Calculated properties

With PBE, we obtain for ZrHf₂GeO₈ (Pmm2) a m_e* of 0.35 mₑ.
Calculations on 4H-Ge with PET-MAD-S 1.6 (machine-learned potential) yield an atomic volume of 23.0 Å³ per atom. In the lab, Ge (Fd-3m) shows a volume of 22.63 Å³/atom (diffraction).
Calculations on ZrGeSi₂O₈ (Imm2) with MACE-MPA-0 (machine-learned potential) yield an E_f of -2.57 eV/atom.
Calculations on Co₂PdPtNi₂ intermetallic (P3m1) (+0.8% [0001] uniaxial strain) with r2SCAN+rVV10 yield an electronic DOS in a window of about ±0.2 eV centered on the Fermi energy of 0.997 states/eV per atom, a spin polarization near E_F of -70.75 % and a maximum atom-resolved spin moment of 2.104 μ_B.
With PBE+U, we obtain for K₁₀EuSn₁₂ intermetallic (I4̄3m) a net magnetic moment μ of 0.30 μB/atom.
With PBE+D3(BJ), we obtain for ordered W₀.₇₅Mo₀.₂₅S₂ (Imm2) (applied [001]–[010] shear of +3%) a mean NN distance of 2.403 Å, a d_min(S–first shell) of 2.397 Å and a first-shell S bond distance (max.) of 2.409 Å.
With LDA, we obtain for NiFe intermetallic (Pm3̄m) an electronic DOS in a window of about ±0.2 eV centered on the Fermi energy of 1.582 states/eV per atom, a Fermi-surface average of v_F of 2.472 10⁵ m/s, a spin polarization near E_F of -79.84 % and a maximum atom-resolved spin moment of 2.592 μ_B. When NiFe (alloy, Fm-3m) is measured, the ordered moment is 2.6 μB (for Fe, neutron diffuse scattering).
With PBE+D3(BJ), we obtain for ordered W₀.₅Mo₀.₅S₂ (Pm) (biaxially strained by +1% in the (001) plane, cell otherwise fixed) a mean NN distance of 2.408 Å, a d_min(S–first shell) of 2.405 Å and a first-shell S bond distance (max.) of 2.415 Å.
Calculations on rock salt HfN (Fm3̄m) with PBEsol (remark: without LO-TO splitting) yield a highest-frequency Γ mode without LO–TO splitting of 509 cm-1.
Calculations on Ge4Si (Imma) (-2.25% biaxial strain in the (010) plane) with PBEsol yield a lattice parameter a of 3.893 Å, a unit-cell parameter b of 4.037 Å, a lattice constant c of 27.51 Å, a ρ of 4.895 g/cm^3, a mean NN distance of 2.400 Å and a d_min(Ge–first shell) of 2.408 Å.
With PBEsol, we obtain for InAlO3 (R3c) (+1% uniaxial strain along [1-100]) a strain energy per atom of 0.875 meV per atom and a σ (uniaxial, tension positive) of 2.860 GPa.
With PBEsol, we obtain for SiGe₂Sb₄ (P2₁/m) an atomic volume of 31.9 Å³ per atom.
With PBEsol, we obtain for LaH2 (Fm-3m) (on the lattice of LuH2) (remark: without LO-TO splitting) a highest-frequency Γ mode without LO–TO splitting of 1374 cm-1.
Calculations on the tantalum sulfide TaS₂ (R3̄m) with vdW-DF-C09 yield an atomic volume of 18.5 Å³ per atom. Experimentally, TaS2 (Fmm2) has a volume of 35.06 Å³/atom (diffraction).
With PBE0@PBE, we obtain for pirquitasite (SnZnAg₂S₄) (I4̄) a calculated smallest valence-to-conduction band gap at the same k-point of 2.315 eV.
With LDA, we obtain for the chromium vanadium telluride CrVTe₄ (P2/m) a calculated energy gap of 0.00 eV.
With PBE, we obtain for InAlSb2 (P3m1) (on the lattice of InGaSb2) a calculated smallest valence-to-conduction band gap at the same k-point of 0.504 eV.
Calculations on SrAsNO₂ (P4/mmm) with MACE-MPA-0 (machine-learned potential) yield an E_f of -1.18 eV/atom.
Calculations on InMg₂PO₂ (I4/mmm) with LDA yield an electronic DOS in a window of about ±0.2 eV centered on the Fermi energy of 0.127 states/eV per atom.
Calculations on CoNiIn₅Sn intermetallic (P4mm) (at 1.5 GPa) with PBEsol yield a lattice parameter a of 3.058 Å, a lattice constant c of 16.94 Å, a ρ of 8.496 g/cm^3, a mean NN distance of 2.777 Å and a ⟨d⟩ from the Ni site to its 12 NNs of 2.820 Å.
With LDA, we obtain for GaNaSeTe (R3m) (using the InGaSeTe cell parameters) an electronic DOS in a window of about ±0.2 eV centered on the Fermi energy of 0.715 states/eV per atom and a Fermi-surface average of v_F of 2.451 10⁵ m/s.
Calculations on SiC (P6̄m2) with PBE yield a C33 of 516.5 GPa and a C44 of 106.4 GPa.
With PBE, we obtain for HfZrO4 (Pc) (-1% biaxial strain in the (001) plane) a calculated smallest valence-to-conduction band gap at the same k-point of 4.123 eV.
Calculations on ordered W₀.₇₅Mo₀.₂₅Te₂ (P6̄m2) (+3% biaxial strain parallel to (0001)) with rev-vdW-DF2 (remark: doubtful) yield a hole effective mass (harmonic mean over directions) of 1.122 mₑ.